Calculated properties

[DFT (PBE)] Sr₂MnCoO₆ (space group Fm3̄m), uniaxial strain ε = -2.4% along [110]: density = 5.684 g/cm³, mean distance to the nearest neighbour = 2.058 Å, shortest distance from O to its first shell of neighbours = 1.902 Å, longest distance from O to its first shell of neighbours = 1.956 Å, mean transverse strain = 0.628 %
[DFT (PBE)] Pt₂AgCu (space group Fm3̄m): density of states within about 0.2 eV of the Fermi level = 0.981 states/eV per atom, mean Fermi velocity = 2.901 10⁵ m/s
[DFT-LDA] Pb2AlBiO6 (space group Fm-3m), at 12 GPa: calculated band gap = 0.51 eV
[DFT (PBEsol)] titanium monoselenide (TiSe) (space group P6₃/mmc), +1.2% isotropic strain within the (0001) plane: lowest optical phonon at the zone centre (negative if imaginary) = 172.5 cm⁻¹
[BLYP] RhCo4Ni (space group P3m1), +0.75% uniaxial strain along [1-100]: density of states within about 0.2 eV of the Fermi level = 1.228 states/eV per atom, spin polarisation near the Fermi level = -48.56 %, largest spin moment on one atom = 1.701 μB
[HSE06 hybrid DFT] InGaSe₂, two-dimensional crystal, both in-plane lattice constants changed by +2%: calculated smallest direct gap = 2.242 eV
[PBE+D3(BJ)] antimony telluride (Sb₂Te₃) (space group R3̄m), uniaxial strain ε = +4.5% along [112̄0]: lowest optical phonon at the zone centre (negative if imaginary) = 51.58 cm⁻¹
[PBE+D3(BJ)] GeSiO4 (space group C2), -0.75% biaxial strain in the (001) plane (remark: doubtful): hole mass (harmonic mean over directions) = 3.247 m_e
[DFT-LDA] Ti₄TaNb₂Al₉ (space group Pmmm): volume = 15.6 Å³/atom
[PBE0@PBE] zinc silicate phase II: calculated smallest direct gap = 5.312 eV; vs lab value: Zn2SiO4 (willemite, R-3): band gap 5.4 eV
[DFT (PBE)] BiInS2Te (space group Imm2): volume = 39.2 Å³/atom
[DFT (PBE)] CdCoO₂ (space group P4/mmm) (remark: not the ground state; without LO-TO splitting): highest zone-center phonon frequency = 432 cm-1
[optB86b-vdW] gamma-CuBr (space group F-43m), -1% uniaxial strain along [111]: lowest optical phonon at the zone centre (negative if imaginary) = 132.2 cm⁻¹
[PBEsol0] gamma-gallium selenide (space group R3m), +0.75% isotropic strain within the (0001) plane: calculated band gap = 1.83 eV; vs lab value: unstrained GaSe (R3m): band gap 2.1 eV (Photoluminescence)
[r2SCAN meta-GGA] tantalum nitride (TaN) (space group I4₁md), -1% isotropic strain within the (001) plane: mean electron effective mass = 0.44 m_e
[DFT (PBEsol)] Si₂GeO₆ (space group C222), -1% isotropic strain within the (010) plane: calculated band gap = 4.68 eV
[AM05] aluminum oxychloride (AlOCl), two-dimensional crystal: electron affinity = 1.53 eV
[DFT (PBEsol)] In₃As₂Sb (space group P3m1): bulk modulus = 50 GPa
[DFT (PBEsol)] GeSi₅C₆ (space group P3m1): calculated band gap = 1.59 eV
[PET-OMat-S (machine-learned potential)] Ta₃Si₄As₂ (space group C222): volume = 15.4 Å³/atom
[PET-OMAD-S (machine-learned potential)] In2AsSb (space group P-4m2): lowest optical phonon at the zone centre (negative if imaginary) = 43.69 cm⁻¹
[r2SCAN meta-GGA] NaTaS₃ (space group R3c): calculated band gap = 1.32 eV
[MACE-MPA-0 (machine-learned potential)] MnFePtNi₉ (space group P4mm): bulk modulus = 202 GPa
[r²SCAN+rVV10] PbGeSe₂ (space group P4mm): calculated band gap = 0.18 eV
[DFT-LDA] 4H-zinc sulfide, +2.4% isotropic strain within the (0001) plane: volume = 19.6 Å³/atom; vs lab value: unstrained ZnS (4-layer polytype, P63mc): volume 19.81 Å³/atom (diffraction)
[DFT (PBE)] Zn₄SnSiO₈ (space group P2/m): volume = 10.7 Å³/atom
[DFT (PBEsol)] SnZn₃Zr₄O₁₂ (space group Im3̄) (remark: doubtful): mean electron effective mass = 0.86 m_e
[DFT (PBEsol)] CdFePBr, two-dimensional crystal (remark: not the ground state): net magnetic moment = 0.76 μB/atom
[DFT (PBEsol)] Au3NiSn4 (space group P-3m1): formation energy = -0.24 eV/atom
[DFT (PBE)] Sc3AlN (space group Pm-3m): volume = 17.2 Å³/atom
[DFT (PBEsol)] Hf₂MoNbO₈ (space group Amm2): formation energy = -2.78 eV/atom
[r2SCAN meta-GGA] Ba₃Al₂Sn₂ (space group Immm), +1.6% isotropic strain within the (001) plane: volume = 36.8 Å³/atom; vs lab value: unstrained Ba3Al2Sn2 (Immm): volume 35.41 Å³/atom (diffraction)